K2Sn2O3 (I213), (110) surface / r2SCAN+rVV10 / surface energy σ 0.67 J m-2
Tl24Hg7CdBr40 (I-4m2) / HSEsol / atomic volume 31.7 Å^3/atom
Pr2CdSi2 (100) surface (#127) / DFT (r2SCAN) / surface energy σ 1.21 J m-2
Ho2MgGe2 (210) surface (#127) / DFT (r2SCAN) / surface energy σ 1.42 J m-2
HgGeTe (100) surface (#62) / r2SCAN+rVV10 / surface energy σ 0.26 J m-2
Y3GaN (#221), V_{N}[0], N-rich conditions / DFT (r2SCAN) / formation energy 5.11 eV
Ti3SiC2 (P63/mmc) / DFT (r2SCAN) / average formation energy E_f for a vacancy set 2.91 eV
Gd2ReO5 (#85) / DFT (r2SCAN) / ρ 9.18 g/cm3 / energy above the convex hull of competing phases -14 meV per atom / cohesive energy 6.74 eV per atom
Ag2ZnGeTe4 (#82) / derived from HSE06, and from the study of doping limits (r2SCAN, against HSE06's band edges) / width of the Fermi-level window between the doping limits 0.84 eV
Ti4C3 (#12) / DFT (PBEsol) / atomic volume 11.2 Å^3/atom
Fe5B6 (131) surface (#65) / r2SCAN+rVV10 / work function Φ 5.05 eV
FeB-type hafnium monosilicide / DFT (PBEsol) / atomic volume 16.7 Å^3/atom [expt.: volume = 16.97 Å³/atom (diffraction)]
Cs8Mg4CrO4(SeO4)7·24H2O (P1) / DFT (r2SCAN) / total magnetic moment per atom 0.00 μB/atom
Sc4O4S3 (#38) / r2SCAN+rVV10 / formation energy per atom -3.05 eV per atom
ErVO3 (121) surface (#62) / r2SCAN+U (remark: with the H2O split) / E_ads (H2O, metal/metalloid ion site) -1.84 eV / cation-site adsorption energy of H2O relative to that of NH3 -0.45 eV
BaLaSn (I4/mmm), compare: mixture / BEEF-vdW against the same mixture relaxed again / BEEF-vdW energy relative to the mixture of competing phases 29 meV per atom
InWO4 (#2) / DFT (r2SCAN) / bulk elastic modulus 186 GPa
π-Mg3FeAl9Si5 (0001) surface / RPBE / adsorption energy of atomic hydrogen at the GGA-RPBE level -0.25 eV
YCo2Ge2 (#139) / DFT (r2SCAN) / maximum local moment m_max 0.92 μ_B / magnetisation μ0M 0.00 T / abs((N_↑ − N_↓)/(N_↑ + N_↓)) at EF 0.00 % / magnetic energy difference ΔE = E_other − EFM (lowest-energy other order) -30 meV per magnetic atom
Be8AlSn7As16 (#82) / r2SCANh / total magnetic moment per atom 0.00 μB/atom
ThPb (112) surface (#141) / DFT (r2SCAN) (remark: on (112), with the saddle 0.01 eV below the gas) / energy barrier for dissociating gaseous NH3 on the surface (r²SCAN) 0.00 eV
PrRhAl (112) surface (#62) / DFT (r2SCAN) / work function Φ 3.44 eV
perovskite NdNiO3 (100) surface (#62) / DFT (r2SCAN) / surface energy σ 1.47 J m-2
Ti2Cd (#139) / DFT (r2SCAN) / equilibrium crystal shape (ECS) elongation 1 / flatness of the crystal's equilibrium form 1.14 / Wulff area fraction of the main facet family 41 % / weighted surface energy of the Wulff shape 1.766 J m-2 / 5 nm particle formation energy 0.167 eV per atom / sphericity of the Wulff shape 0.95
AgNb8Mo3O30(O2) (#1) / DFT (r2SCAN) (remark: the magnetic order is undecided) / maximum local moment m_max 0.40 μ_B / magnetisation μ0M 0.02 T / magnetic energy difference ΔE = E_other − EFM (lowest-energy other order) 0.0 meV per magnetic atom
Co3Ir5 (#15), Ba at infinite dilution / DFT (r2SCAN) / Ba solution energy E_sol 4.49 eV / dissolution energy of barium at saturation 5.57 eV / change in crystal volume on incorporating a single barium impurity 13.9 Å^3
NdAsTe (Pnma), (111) surface / DFT (r2SCAN) / surface energy σ 0.71 J m-2
Ga2Ti2O7 (#14), Sb_{Ti} / the study of a defect (r2SCAN, against HSE06's band edges) / energy of formation of the defect with the Fermi energy at the gap centre, in the growth limit that favours it 0.56 eV
SrAl4 (#139), N_{i} / DFT (r2SCAN) / difference in total cell magnetic moment (with minus without one interstitial N atom) 0.00 μ_B
Sc4HfN5 (#71) / DFT (r2SCAN) / bulk elastic modulus 226 GPa
SrCaCrNbO6 (Pc) / r2SCAN+U / ρ 5.15 g/cm3 / energy above the convex hull of competing phases 13 meV per atom
Sc5Ti3N8 (01-12) surface (#166) / DFT (r2SCAN) / non-dissociative H2 adsorption energy with the r2SCAN functional -0.10 eV